Simulation summary

Compound & Symmetry & Functional & Result & experiment \\
\hline
YTiO3I & #12 & r2SCAN meta-GGA & net moment 0.00 μB/atom & - \\
BaPt & #194 & r2SCAN+rVV10 & volume 29.9 Å³/atom & volume = 30.01 Å³/atom (293 K, diffraction) \\
La2ThAl4 & Immm & r2SCAN meta-GGA & volume 27.1 Å³/atom & - \\
crystal of CuInSe2 grown at anion share 1, copper share 1 and a temperature of 900 °C, with zinc doping of 10^18 per cm³ & - & VASP (PBEsol with hybrid band edges) & log10 of the holes per cm³ 17.76; supersaturation -0.923 eV & - \\
OsAl3 & #194 & DFT (PBE) & density 7.17 g/cm³; energy above competing phases 11 meV/atom; cohesive energy 5.11 eV/atom; states at Fermi level 0.26 per eV per atom & - \\
Gd3Y2Pt2Ge & #121 & r2SCAN meta-GGA & net moment 0.00 μB/atom & - \\
In3Te2Se2 & #166 & optB86b-vdW & net moment 0.00 μB/atom & - \\
orthorhombic SrHfO3 & #62 & r2SCAN+rVV10 & calculated band gap 4.77 eV & SrHfO3 (Pnma): band gap = 6.1 eV (film, spectroscopic ellipsometry) \\